Simulation summary

| Formula | Symmetry | Case | Method | Remark | Result | experimental value |
|---|---|---|---|---|---|---|
| MgAu₄S₆ | No. 166 | - | PET-MAD-S 1.6 (machine-learned potential) | - | lowest optical phonon at the zone centre (negative if imaginary) -60.92 cm⁻¹ | - |
| SnSiO4 | R-3m | - | MACE-MPA-0 (machine-learned potential) | - | lowest optical phonon at the zone centre (negative if imaginary) -234.1 cm⁻¹ | - |
| Sn₂Ge₃SiN₈ | No. 12 | +0.8% axial strain in the [100] direction | HSE06@PBE | - | computed band gap 2.1 eV | - |
| manganese aluminum boride MAB phase | - | - | PBE | - | lattice constant a 2.891 Å; lattice constant b 11.08 Å; lattice constant c 2.830 Å; density 5.808 g/cm³; mean distance to the nearest neighbour 2.006 Å | a = 2.92, b = 11.061, c = 2.896 Å (powder XRD, on the paper's own axes) |
| PbGe₃SSe₃ | No. 160 | - | PBEsol | doubtful: it includes the strain energy of another functional's geometry | formation energy -0.3 eV per atom | - |
| WMnZn | Ama2 | - | RPBE | - | density of states within about 0.4 eV of the Fermi level 0.962 states/eV per atom | - |
| Zr₂PtNi | No. 123 | - | PBEsol | - | density 10.62 g/cm³; mean distance to the nearest neighbour 2.791 Å; lattice constant a 3.277 Å; lattice constant c 6.352 Å; mean distance from the Ni site to its 8 nearest neighbours 2.772 Å | - |
| SnGeC₁₄ | No. 115 | - | PBEsol | - | formation energy 1.0 eV per atom | - |
| WMoTe₄ | No. 12 | +0.75% axial strain in the [010] direction | AM05 | - | computed smallest direct gap 0.947 eV | - |
| AgIn | No. 227 | - | LDA | - | computed band gap 0.0 eV | - |
| NiBi₂O₄ | No. 135 | - | r2SCAN | - | magnetic moment 0.0 μB per atom | - |
| CsCl-type ruthenium monosilicide | - | - | SevenNet-l3i5 (machine-learned potential) | - | formation energy -0.6 eV per atom | RuSi (phase not stated): formation enthalpy -15.9 kcal/mol (298 K) |